- Ni6Zn2Ge, (10-10) film, about 12 Å thick (on the ordered crystal's own axes), with Pd for the outermost Ni: HISS work function Φ 4.68 eV
- Mo₂W₂Ta in R-3m, (0001) surface plane, film 9.1 angstroms in thickness: HSE03 N(E) within ~0.2 eV of E_F 0.653 states/eV per atom
- Ag₂TeI₆ in P-31m, free-standing 2D crystal, 1L nanosheet: PBEsol+D3 calculated band gap 1.33 eV
- Sc₄GeCBi in P2₁/m, antimony substitutional on bismuth, 1-in-4 replacement: DFT (r2SCAN) substitutional energy -0.65 eV
- TaHfSi in P4/nmm, (100) surface plane, film 11.3 angstroms in thickness: DFT-LDA N(E) within ~0.2 eV of E_F 0.729 states/eV per atom
- CrNiNa₂F₇ in Imma: PET-OMat-S (machine-learned potential) cell volume per atom 13.0 A^3/atom; vs lab value: volume = 12.37 Å³/atom (diffraction)
- FeYO₃ orthoferrite: hybrid DFT (HSE06) (remark: doubtful: the run may have ended in a false, metastable or unconverged electronic or spin state) maximum local spin moment 2.709 Bohr magnetons
- B₂NP in Pmn2₁, (100) surface plane, film 4.3 angstroms in thickness: DFT (r2SCAN) ionization potential (IP) 6.14 eV
- AgAuMg₂ in Fm-3m, cadmium substitutional on gold, 1-in-16 replacement: hybrid DFT (HSE06) N(E) within ~0.4 eV of E_F 0.249 states/eV per atom
- AlSb in P4₂/mnm, (001) surface plane, film 10.9 angstroms in thickness: DFT (PBEsol) surface energy σ 0.53 J m⁻²
- Ga₂Al₂BaO₇ in P6₃/m: r2SCAN-L directionally averaged hole effective mass (harmonic mean) 2.387 m₀, mixing energy relative to BaGa₄O₇ and BaAl₄O₇ in the P63/m structure 15.46 meV atom⁻¹
- MgLa2Si2 in P4/mbm, neutral La vacancy, 30-atom cell, from the pure elements: hybrid DFT (HSE06) (remark: doubtful: it includes the strain energy of another functional's geometry) E_f 4.52 eV
- PtSrBa in F-43m, gold substitutional on platinum, 1-in-8 replacement: DFT (r2SCAN) unit-cell edge length a 7.561 Å, average distance from the dopant site to its 8 nearest neighbors 3.337 Å, volumetric strain based on volume per atom 1.246 %
- Zn₃AgRh₂ in Cmmm, (010) surface plane, film 19.0 angstroms in thickness: rev-vdW-DF2 work function Φ 4.98 eV
- Al₃MnBa in Pm-3m, neutral aluminum-site vacancy, supercell of 40 atoms: PBEsol+SOC (remark: doubtful) total magnetic moment per cell 2.557 Bohr magnetons, maximum local spin moment 1.711 Bohr magnetons
- Pd3NiCu2 in P4/mmm, (110) surface, 6.2 Å film: DFT (r2SCAN) work function Φ 4.94 eV
- brannerite-type V₂ZnO₆: DFT (PBEsol) cell volume per atom 10.9 A^3/atom; vs lab value: V2ZnO6 (C2): volume = 11.07 Å³/atom (diffraction)
- VInO₄-V, scandium substitutional on vanadium, 1-in-4 replacement: r2SCAN-L total magnetic moment per cell 0.000 Bohr magnetons, maximum local spin moment 0.478 Bohr magnetons
- VS in P-6m2, (11-20) surface, 7.8 Å film: DFT (PBEsol) N(E) within ~0.2 eV of E_F 0.669 states/eV per atom, spin polarization near E_F 16.15 %, maximum local spin moment 1.512 Bohr magnetons
- Ta₂Si in I4/mcm, tungsten substitutional on silicon, 1-in-8 replacement: AM05 (remark: doubtful: it includes the strain energy of another functional's geometry) substitutional energy 3.53 eV
- WNb₆C₂N₅ in P1, neutral niobium-site vacancy (site 1 of 6), supercell of 28 atoms: BEEF-vdW (remark: doubtful: the average over energy may be far from the value at the Fermi level itself, and can even change the other way) N(E) within ~0.4 eV of E_F 0.318 states/eV per atom
- GaCo₂Y₂ in P4/mbm, neutral yttrium-site vacancy, 30-site supercell, all Δμ = 0 relative to the elemental phases: DFT (r2SCAN) E_f 2.96 eV
- SiC₂N₄ in Pn-3m, molybdenum substitutional on silicon, 1-in-8 replacement: DFT (PBEsol) total magnetic moment per cell 2 Bohr magnetons, maximum local spin moment 0.800 Bohr magnetons
- NbRbAsO₅Cl in P4/nmm, (100) surface plane, film 10.0 angstroms in thickness: DFT (r2SCAN) surface energy σ 0.52 J m⁻²